Computed values

- K2PdHg2Cl8 (space group C2/m, no. 12), +3% biaxial strain in (100), no Poisson relaxation: GLLB-SC me* 2.69 m₀
- FeAu2In (space group Pmmm, no. 47), +3% uniaxial strain parallel to [100]: PET-OMat-S (machine-learned potential) mean atomic volume 17.7 Å^3/atom
- BiSbS4 (space group P1, no. 1): HSE06+D3 mean atomic volume 24.4 Å^3/atom
- Cd6S2SeTe3 (space group Cm, no. 8), (001) in-plane biaxial strain of -1%: HSE06 calculated minimum direct band gap 1.238 eV
- MgAuSb (space group F-43m), -1% biaxial strain in the (001) plane: PBEsol density of states N(E) averaged over approximately EF ± 0.2 eV 0.179 states/eV per atom, mean Fermi velocity ⟨vF⟩ 6.974 10⁵ m/s, strain energy per atom 1.311 meV atom⁻¹, mean in-plane stress σ∥ (positive = tensile) -0.907 GPa
- C2Cl4N3P (space group Cmcm), +1.5% biaxial strain in the (010) plane: PET-OMat-S+D3(BJ) (machine-learned potential) mean atomic volume 20.0 Å^3/atom
- CdSnP2 chalcopyrite, (001) in-plane biaxial strain of +1.5%: PBEsol strain energy per atom 2.076 meV atom⁻¹, mean in-plane stress σ∥ (positive = tensile) 1.173 GPa
- Sc5RhPd4 (space group P4/mmm, no. 123): vdW-DF-C09 density of states N(E) averaged over approximately EF ± 0.2 eV 0.637 states/eV per atom
- monoclinic Cu2SiS3, shear strain of +5.4% between the [100] and [010] directions: r²SCAN hole conductivity effective mass (directional harmonic mean) 0.736 m₀, strain energy per atom 6.787 meV atom⁻¹, tangential stress 2.298 GPa
- As2O3 (space group R3m, no. 160): SCAN+rVV10 hole conductivity effective mass (directional harmonic mean) 1.065 m₀
- MgZn5S6 (space group C222): PET-MAD-S 1.6 (machine-learned potential) ΔHf -1.13 eV per atom
- Al2PSb (space group Ama2): SevenNet-0 (machine-learned potential) ΔHf -0.36 eV per atom
- Ca5Tl4Sn (space group P4/mmm, no. 123): LDA density of states N(E) averaged over approximately EF ± 0.2 eV 0.519 states/eV per atom
- B2 NiMn (space group Pm-3m), +1% uniaxial strain along [001]: r²SCAN mean atomic volume 12.5 Å^3/atom [measured: unstrained NiMn (Pm-3m): volume 13.23 Å³/atom (diffraction)]
- CoAu2NiIn (space group P3m1), on the lattice of CoAu2AgIn: PBEsol+DMFT largest persistent d-electron local moment in the paramagnet 1.403 μ_B, maximum instantaneous local moment of a d shell 1.762 μ_B, mass enhancement m*/m 5.145
- Ge4Si7C (space group P3m1, no. 156): r²SCAN mean atomic volume 19.3 Å^3/atom